First-principles data

Crystal & Symmetry & Case & Functional & Remark & Calculated bandgap [eV] & expt. \\
\hline
lanthanum yttrium oxide & P-3m1 & - & PBEsol & - & 3.86 & - \\
marcasite-type ruthenium diarsenide & Pnnm & (0 1 0) face, film thickness 15.4 Å & HSE06 & doubtful: the step to a band edge, which was taken from another method's bands, may not hold here & 0.66 & bulk RuAs2 (Pnnm): band gap 0.69 eV (powder, temperature-dependent resistivity) \\
N4O4SbTa3 & Cm & - & HSE06@PBE & - & 3.42 & - \\
Al5Ga2InN8 & Cm & - & revPBE+D3(BJ) & - & 2.78 & - \\
cadmium chloride & Pnnm & (0 0 1) face, film thickness 9.7 Å & HSE06 & - & 3.61 & bulk CdCl2 (phase not stated): band gap 6.7 eV (35 K, approximate, onset of interband transition above exciton peak, reflectance) \\
MgO4SiZn & Imma & - & PBE0@PBE & - & 5.63 & - \\
TiSe & - & (100) film, about 10 Å thick & PBEsol & - & 0.00 & - \\
Br5INa2Re & - & 2D sheet & HSE06 & - & 2.74 & - \\
GeSb2Te4 & C2/m & - & r²SCAN & - & 0.00 & - \\
BrCl3Ga2Ni2S4 & - & 2D sheet & r²SCAN & - & 0.00 & - \\
CaF4Sr & R-3m & (11-20) face, film thickness 7.9 Å & HSE06@PBE & - & 7.63 & - \\
thallium chloride & Fm-3m & (0 0 1) face, film thickness 6.5 Å & PBE0@PBE & - & 5.05 & bulk TlCl (CsCl structure, Pm-3m): band gap 3.25 eV (4.2 K, indirect, X6+ to R6-) \\
Pd2GeSi & Pmn21 & (100) surface, 3.5 Å film & rev-vdW-DF2 & - & 0.00 & - \\
indium phosphide & - & (110) surface slab, approximately 8 Å thick, with Sb on the outermost P sites & HSE06 & - & 1.26 & - \\
CdH4MgO4 & C2/m & - & PBE+D3(BJ) & - & 2.44 & - \\
N3Nb2Ta & Cm & (0 1 0) face, film thickness 7.3 Å & r²SCAN & - & 0.00 & - \\
platinum disulfide & P-3m1 & 2D sheet, 2-layer & HSE06 & - & 1.41 & PtS2 (P-3m1): optical gap 1.6 eV (nanostructure, 1 layer) \\
AlGa5SeTe5 & - & 2D sheet & HSE06 & - & 2.11 & - \\
MoNi2Pt2Ti & Cm & - & LDA & - & 0.00 & - \\
BiCaFZn & P4/nmm & (1 0 0) face, film thickness 8.4 Å & PBEsol & doubtful: the gap is so narrow that the bands may be crossed or inverted & 0.12 & - \\
CoFeMn & I4mm & - & PBE & - & 0.00 & - \\
alpha-lithium aluminate & R-3m & - & HSE06@PBE & - & 7.95 & - \\
Cd4TeSe3 & P-43m & - & HSE06@PBE & - & 1.28 & - \\
O6Sn5Zn & Pmm2 & - & LDA & - & 0.28 & - \\
GePt4Si & C2/m & (1 0 0) face, film thickness 10.0 Å & PBEsol & - & 0.00 & - \\
rock-salt silver iodide & - & - & PBE0@PBE & - & 2.24 & AgI (phase not stated): band gap 2.8 eV (direct) \\
wurtzite beryllium selenide & - & - & LDA & - & 3.16 & BeSe (F-43m): band gap 4.2 eV \\
PdSnTh & F-43m & - & HSE06 & - & 0.55 & - \\
WS2 & P63/mmc & sheet, 1 layer & HSE06@PBE & - & 2.45 & WS2 (monolayer, P63/mmc): optical gap 1.97 eV (monolayer, photoluminescence) \\
BST50 & Cm & - & HSE06 & - & 3.73 & Ba0.5Sr0.5TiO3 (alloy, Pm-3m): optical gap 3.05 eV (film, spin-coated at 5500 rpm on Si, annealed at 850 C, Tauc plot from reflectance) \\
Sn4S2Te5Se & Pm & - & PBE+D3(BJ) & - & 0.00 & - \\
Li2SSe & P6_3mc & - & PBE0@PBE & - & 2.10 & - \\